Simulation summary

[LDA] cubic SiC₇ (P4̄3m): average volume per atom = 7 Å^3/atom
[PBE] cubic Li₂O (Fm3̄m), under 6 GPa pressure: average volume per atom = 8 Å^3/atom [experimental value: Li2O (Fm-3m) at ambient pressure: volume = 8.23 Å³/atom (diffraction)]
[r²SCAN] trigonal HfTa₄NbC₆ (P3m1): average volume per atom = 11 Å^3/atom
[PET-MAD-S 1.6 (machine-learned potential)] α-LiH₂N (I4̄), (110)-plane biaxial strain: -3%: average volume per atom = 7 Å^3/atom [experimental value: unstrained LiH2N (I-4): volume = 8.13 Å³/atom (diffraction)]